DFT results

At the GGA-PBEsol level, double perovskite LiLa2TaO6 (shear strain of +3.6% between the [100] and [010] directions) shows an E(ε) − E(0) of 2.460 meV atom⁻¹ and a stress in shear of 1.723 GPa. At the HSE level, the magnesium cadmium zinc oxide MgCdZn4O6 in P3, trigonal shows a calculated energy band gap of 2.55 eV. As measured, NaSbS2 (alloy, Fm-3m) has a smallest direct gap of 2.0 eV (film, optical absorption). According to PBEsol+D3(BJ), monoclinic sodium metathioantimonite in C2/c, monoclinic (relaxed from C2/c) has a calculated minimum direct band gap of 0.908 eV. According to G0W0+BSE, C4H4O2 in P21, monoclinic ((001) in-plane biaxial strain of +1%) has a binding energy of the lowest Q = 0 exciton of 2.898 eV, a lowest dipole-allowed exciton energy of 5.374 eV and a BSE refractive index at 589 nm of 1.591. According to r²SCAN, Al1 C3 Ga2 Mn3 Sc6 in C2/m, monoclinic (-1.6% uniaxial deformation along [100]) has a longest C bond length in the first coordination shell of 1.840 Å and an average transverse strain of 0.465 %. At the MN15-L level, the cesium tantalum oxide Cs3TaO4 in I-42m, tetragonal shows a hole conductivity effective mass (directional harmonic mean) of 2.708 m0. At the rVV10 level, C4H6N2Te3 in P21/c (remark: without LO-TO splitting) shows a highest-frequency Γ mode without LO–TO splitting of 3096 cm-1. According to PET-OMAD-S (machine-learned potential), the vanadium gallium boride V4GaB in P4/mcc, tetragonal (remark: without LO-TO splitting) has a highest-frequency Γ mode without LO–TO splitting of 613 cm-1. According to HSE, the rubidium cobalt oxide RbCo3O6 in C2/m, monoclinic ((010) in-plane biaxial strain of +2%, no out-of-plane cell relaxation) (remark: doubtful: the run may have ended in a false, metastable or unconverged electronic or spin state) has a maximum site-projected spin moment of 1.052 μ_B. According to DFT-LDA, tetragonal Mo5Si3 in I4/mcm has a density of electronic states g(E) within roughly 0.4 eV on either side of the Fermi level of 0.661 states/eV per atom. At the BEEF-vdW level, the zirconium copper nitride Zr3CuN in Cmcm, orthorhombic shows an average volume per atom of 16.8 Å³ per atom. According to rev-vdW-DF2, Ge1 Sb2 Se1 Te3 in Pm, monoclinic ((001) in-plane biaxial strain of -2%) has a longest Sb bond length in the first coordination shell of 3.174 Å and a lattice strain Δd/d0 of the (001) planes of 2.321 %. According to DFT-LDA, Ca1 S1 Se1 Zn1 in R3m, rhombohedral has a hole conductivity effective mass (directional harmonic mean) of 0.490 m0. According to rev-vdW-DF2, S1 Se2 in P21, monoclinic (under 8 GPa) (remark: doubtful) has a hole conductivity effective mass (directional harmonic mean) of 0.171 m0. At the PET-OMat-S (machine-learned potential) level, the silver germanide Ag3Ge in P63/mmc, hexagonal shows an average volume per atom of 18.0 Å³ per atom. Experiment gives SnSe (orthorhombic (GeS-type, Pnma)) at ambient pressure a band gap of 0.89 eV (single crystal, 300 K, optical absorption). According to HSE, β-tin(II) selenide (under 2 GPa) has a calculated energy band gap of 0.31 eV.